Experimentally, CuAlCr4S8 (cubic breathing pyrochlore (A-site ordered spinel), F-43m) at ambient pressure has a = 9.903 Å (25 K, powder XRD). With PBEsol, we obtain for CuAlCr4S8 (F-43m) (pressure: 8 GPa) an a of 9.610 angstrom, a D_calc of 4.154 g cm⁻³, an average nearest-neighbour interatomic distance of 2.238 angstrom, a shortest center-to-vertex distance in the Al coordination polyhedron of 2.223 angstrom, a maximum distance from Al to its first-shell neighbors of 2.223 angstrom and a relative change in volume ΔV/V0 of -6.494 %. With PBE, we obtain for ordered PtGe0.4Si0.6 (P4/mmm) an average DOS within approximately ±0.2 eV of the Fermi level of 0.388 states/eV per atom. Calculations on LiMg2Ag (Fm-3m) (+1.5% uniaxial strain along [111], other dimensions held) with PBE yield a calculated band gap Eg of 0.00 eV. Calculations on Al4PAs2Sb (Pmm2) with r2SCAN yield a ΔEf of -0.53 eV atom⁻¹.